crystal & symmetry & case & method & remark & calculated band gap [eV] & experiment \\
\hline
(100)-oriented Ca1 Cl3 Rb1 surface & P4/mbm & 7.4 Å film & DFT-PBEsol & - & 5.13 & - \\
(0001)-oriented Mo1 Ru6 W1 surface & P$\bar{3}$m1 & 8.6 Å film & hybrid DFT (HSE06) & - & 0.00 & - \\
Sc2AgGa & P4/mmm & - & hybrid DFT (HSE06) & - & 0.00 & - \\
BaSr2Zn4 & Immm & (100) surface, 11.0 Å film & N12 & - & 0.00 & - \\
Fe3 Mn1 & I4/mmm & - & DFT (r2SCAN) & - & 0.00 & - \\
Cr2 Mn1 & - & thin (0001)-oriented layer, about 12 Å thick ({111} on the underlying cubic axes) & LDA (VWN) & - & 0.00 & - \\
Au2 Ca1 Ga2 Sr1 & P$\bar{3}$m1 & - & HISS & - & 0.00 & - \\
(100)-oriented Ge1 K2 Mg1 S4 surface & C2 & 7.1 Å film & hybrid DFT (HSE06) & - & 3.85 & - \\
Ir3Se2Te4 & C2/m & - & HSEsol & - & 0.00 & - \\
MgZn2Se2Te & Cm & - & hybrid DFT (HSE06) & - & 2.16 & - \\
ZnHfN2 & Fdd2 & - & hybrid DFT (HSE06) & - & 3.30 & - \\
As2 Ca2 Ra1 & P$\bar{3}$m1 & - & MS0 & - & 1.89 & - \\
(11$\bar{2}$0)-oriented Hf1 N2 Y1 surface & R$\bar{3}$m & 6.5 Å film & MVS & - & 0.00 & - \\
Se1 Te3 W2 & Cm & atomically thin sheet, 4 layers & HSEsol & - & 0.79 & - \\
Y3Te2Se & I4/mmm & - & TASK & - & 0.00 & - \\
(100)-oriented Au1 Cl6 Cu1 Rb2 surface & I4/mmm & 14.0 Å film & N12-SX & - & 1.61 & - \\
(010)-oriented Al1 Cu1 surface & P2$_1$/m & 11.9 Å film & hybrid DFT (HSE06) & - & 0.00 & bulk Al1 Cu1 (C2/m): band gap 0 eV (metallic, no gap) \\
(001)-oriented F4 Fr5 H1 surface & I4/m & 6.1 Å film & hybrid DFT (HSE06) & - & 3.21 & - \\
(001)-oriented F2 H1 Na1 surface & Pnnm & 5.2 Å film & GW (G0W0 from r2SCAN) & doubtful & 11.61 & - \\
BiSb5SeTe8 & Cm & - & HSE06+D3 & - & 0.57 & - \\
(100)-oriented Ca1 Ge1 Rh1 Si2 surface & I4mm & 4.2 Å film & hybrid DFT (HSE06) & - & 0.00 & - \\
LaCu2P2 & I4/mmm & (100) surface, 3.9 Å film & hybrid DFT (HSE06) & - & 0.00 & - \\
Sr4SnPbS6 & C2 & - & hybrid DFT (HSE06) & - & 2.82 & - \\
(10$\bar{1}$1)-oriented Li2 Na2 Pb1 Sb2 surface & R$\bar{3}$m & 8.4 Å film & optB88-vdW & - & 0.52 & - \\
α-ZrNCl & Pmmn & atomically thin sheet, 2 layers & TM & - & 1.94 & bulk ZrNCl (R-3m): band gap 3.0 eV \\
Ba1 Cd2 Cs2 Se4 & C2/m & - & HISS+SOC & - & 2.59 & - \\
(100)-oriented Fe1 Ga1 Pt2 surface & I4/mmm & 3.9 Å film & hybrid DFT (HSE06) & - & 0.00 & - \\
(001)-oriented Cu4 In1 Pd7 surface & P$\bar{1}$ & 19.8 Å film & hybrid DFT (HSE06) & - & 0.00 & - \\
rutile TiO$_2$ & - & - & GW (G0W0 from HSE06) & - & 3.58 & band gap 3.0 eV (rutile) \\
LaCu2 & I41/amd & (110) surface, 12.7 Å film & SG4 & - & 0.00 & - \\
Cl1 Hg1 Tl1 & - & thin (100)-oriented layer, about 9 Å thick (on the ordered crystal's own axes), with F for the outermost Cl & hybrid DFT (HSE06) & - & 1.50 & - \\
BeZn2SSe2 & Imm2 & (100) surface, 7.6 Å film & sX-LDA & - & 3.17 & - \\